crystal; space group; case; functional; remark; result; lab value
bismuth telluride; Fmm2; -; HSE06 + spin-orbit coupling; -; "undoped Seebeck coefficient (a, 300 K) -155 μV/K; undoped Seebeck coefficient (a, 600 K) -98 μV/K; undoped Seebeck coefficient (a, 900 K) -78 μV/K; undoped Seebeck coefficient (b, 300 K) 453 μV/K; undoped Seebeck coefficient (b, 600 K) 353 μV/K; undoped Seebeck coefficient (b, 900 K) 274 μV/K"; -
BaLaCuTe2Se; Cmcm; holes; HSE06 + spin-orbit coupling; -; "Seebeck coefficient at 600 K (doping 1e+18 per cm³) 581 μV/K; Seebeck coefficient at 600 K (doping 1e+19 per cm³) 385 μV/K; Seebeck coefficient at 600 K (doping 1e+20 per cm³) 201 μV/K; Seebeck coefficient at 600 K (doping 1e+21 per cm³) 63 μV/K"; -
PtSbAs; P213; -; DFT (r2SCAN); -; static permittivity 33; -
zinc nickel oxide (Zn2Ni3O8); P6_3mc; at T = 600 K; r²SCAN+U; -; "frequency below which heat is carried (50%) 79 cm-1; frequency below which heat is carried (90%) 282 cm-1"; -
chromium zirconium oxide (CrZrO4); P2/c; -; r²SCAN+U; -; "rms displacement along one axis at 298 K (Cr) 0.057 Å; rms displacement along one axis at 298 K (Zr) 0.059 Å; rms displacement along one axis at 298 K (O) 0.069 Å"; -
Y3Ni4B4C3; I4/mmm; -; DFT (r2SCAN); -; "highest phonon frequency 1276 cm-1; mean phonon frequency 375 cm-1; Debye temperature of the mean phonon frequency 719 K; widest phonon gap 302 cm-1; zero point energy 69.7 meV/atom; isochoric specific heat at 298 K 0.457 J/(g K)"; -
Ge2SeS3; Cm; CB electrons; r²SCAN + spin-orbit coupling; -; "Seebeck coefficient at 900 K (doping 1e+18 per cm³) -580 μV/K; Seebeck coefficient at 900 K (doping 1e+19 per cm³) -384 μV/K; Seebeck coefficient at 900 K (doping 1e+20 per cm³) -199 μV/K; Seebeck coefficient at 900 K (doping 1e+21 per cm³) -91 μV/K"; -
KVOF4; P2_1/c; -; DFT (r2SCAN); without LO-TO splitting; top optical phonon 1074 cm⁻¹; highest zone-centre phonon = 1019 cm⁻¹ (Raman)